Computed values

r2SCAN+rVV10+SOC predicts that the (10-10) surface of Ti6ZnTe2 (P-62m) (6.1 Å film) has a work function φ of 3.69 eV. r2SCAN+D3(BJ) gives ZnP$_{2}$(100) (Pna2$_{1}$, #33) (film 13.8 angstroms in thickness) a calculated E$_{g}$ of 1.65 eV. Experiment gives bulk ZnP2 (P41212) a band gap of 2.22 eV (4.2 K, indirect absorption edge). PBEsol gives a (010) film of MgIn3Sn2 (about 14 Å thick (on the ordered crystal's own axes)) a lattice constant a of 4.382 Å, a unit cell dimension b of 4.794 Å, an average nearest-neighbor distance of 3.153 Å and a height difference Δz between the highest and lowest atoms of 11.76 Å. BLYP gives the (101) surface of Nb3IrPt2 (P4/mmm) (5.5 Å film) a work function φ of 3.95 eV. r2SCAN+SOC gives ZrAu$_{2}$Al$_{2}$(100) (P4/nmm, #129) (film 4.1 angstroms in thickness) a work function φ of 4.26 eV. vdW-DF-cx gives Zn substituting for Rh in Ti2Rh (I4/mmm) (1 in 9) (remark: doubtful: it includes the strain energy of another functional's geometry) a ΔE$_{sub}$ of 1.48 eV. HSE12s gives Mg$_{2}$Sc$_{2}$Ir$_{4}$B (I4/mmm, #139) a calculated E$_{g}$ of 0.00 eV. RS-DDH gives Ti substituting for Ga in wurtzite GaAs (P63mc) (1 in 24) a calculated highest occupied to lowest unoccupied eigenvalue gap of 1.055 eV, a net magnetic moment of the simulation cell (spin only) of 1 μB and a largest atomic spin magnetic moment of 0.831 μB. r²SCAN gives Hf$_{2}$TiN$_{2}$ (C2/m, #12) a ΔE$_{f}$ of -1.62 eV atom⁻¹. PBEsol gives a neutral Ir-site vacancy ($\mathrm{V_{Ir}}$) (next to 9 Ir and 3 Rh) in Ir$_{4}$Rh (R-3m, #166) (periodic cell with 35 atoms) a DOS within ~0.4 eV of E$_{F}$ of 1.023 states/eV per atom. AM05 predicts that ScRhCuSi$_{2}$(100) (I-4m2, #119) (film 7.7 angstroms in thickness) has a DOS within ~0.2 eV of E$_{F}$ of 0.576 states/eV per atom. SevenNet-l3i5 (machine-learned potential) predicts that Zn substituting for Cu (4-fold site) in Cu4O3 (I41/amd) (1 in 16) has a ΔE$_{sub}$ of -1.15 eV.